Simulation summary

BiGeSbTe4 in #160, 2D sheet, 2L
functional: LAK
remark: doubtful
ionization energy: 4.18 eV

Sb2Se3 in Pnma, sheet, 2 layers
functional: HSE06@PBE
ionization energy: 5.24 eV
expt.: Sb2Se3 (orthorhombic, Pbnm setting, Pnma): ionisation energy 5.13 eV ((100) face, XPS valence band edge and secondary electron cut-off)

indium gallium aluminum phosphide In2GaAlP4 in #8, (010) slab, 10.0 Å thin film
functional: LDA
ionization energy: 5.56 eV

nickel oxide (NiO) in #131, (101) slab, 4.9 Å thin film
functional: PBEsol+U
ionization energy: 6.12 eV
expt.: NiO (Fm-3m): ionisation energy 5.4 eV

BiSSeTl in #12, (100) slab, 15.1 Å thin film
functional: PBE
ionization energy: 4.29 eV

Pb2SeSnTe2 in #164, (11-20) slab, 8.9 Å thin film
functional: r2SCAN
ionization energy: 4.66 eV

wurtzite CdSe in P63mc, (10-10) surface, 11.2 Å film
functional: PBEsol
ionization energy: 5.69 eV
expt.: CdSe (wurtzite, P63mc): ionisation energy 6.62 eV (photothreshold)

ordered AlP0.5As0.5 in #160, (11-20) slab, 9.9 Å thin film
functional: r2SCAN
ionization energy: 5.77 eV

lonsdaleite silicon, (0001) slab, H-capped slab of thickness 12.7 Å
functional: PBEsol
ionization energy: 4.41 eV

aluminum arsenide (AlAs), (110) slab, t ≈ 14 Å, outermost As atoms replaced with Sb
functional: revPBE+D3
ionization energy: 4.47 eV

ordered Sn0.5Ge0.5 in #216, (110) slab, H-capped slab of thickness 4.3 Å
functional: LDA
ionization energy: 4.77 eV

FH2La in #191, (11-20) slab, 4.1 Å thin film
functional: r2SCAN
ionization energy: 5.07 eV

CuPt-ordered Ga0.5In0.5As, (11-20) slab, 8.3 Å thin film
functional: PBEsol
ionization energy: 4.98 eV

indium gallium arsenide InGa5As6 in #157, (10-10) slab, 6.1 Å thin film
functional: PBEsol
ionization energy: 5.38 eV

thortveitite-type yttrium disilicate, (110) slab, 10.8 Å thin film
functional: HSE06@PBE
ionization energy: 7.63 eV

ordered In0.5Al0.5Sb in #156, (11-20) slab, 4.5 Å thin film
functional: PBE0@PBE
ionization energy: 5.89 eV